{"formula": "GaAs", "case": "+1.5% axial strain in the [001] direction", "xc": "Tersoff (force field)", "volume [Å³/atom]": 23, "experimental value": "unstrained GaAs (F-43m): volume 22.59 Å³/atom (diffraction)"}
{"formula": "Hf2ZrS4Te2", "sg": "P3m1", "xc": "r2SCAN+rVV10", "remark": "without LO-TO splitting", "top optical phonon [cm-1]": 314}
{"formula": "Sr₂IrH₅", "sg": "I4mm", "xc": "PBEsol", "energy of formation [eV/atom]": -0.7}
{"formula": "MgIn₂SnO₆", "sg": "R3", "case": "-0.5% axial strain in the [11̄00] direction", "xc": "PBEsol", "energy relative to the unstrained cell [meV/atom]": 0.188, "uniaxial stress, positive in tension [GPa]": -1.004}
{"formula": "Heusler Co₂FeSi", "xc": "r2SCAN", "energy of formation [eV/atom]": -0.4, "experimental value": "formation enthalpy -154 kJ/mol (powder, 298 K, high-temperature direct synthesis calorimetry)"}
{"formula": "wurtzite CdTe", "sg": "P63mc", "case": "+1% uniaxial strain along [0001], other dimensions held", "xc": "PBEsol", "calculated smallest direct gap [eV]": 0.631, "experimental value": "CdTe (P63mc): band gap 1.47 eV (film, UV-Vis absorption)"}
{"formula": "CsYHgF6", "sg": "P312", "case": "+1% uniaxial strain along [0001]", "xc": "TM", "calculated band gap [eV]": 3.5}
{"formula": "In2GaAlSb4", "sg": "Cm", "xc": "r2SCAN", "energy of formation [eV/atom]": -0.2}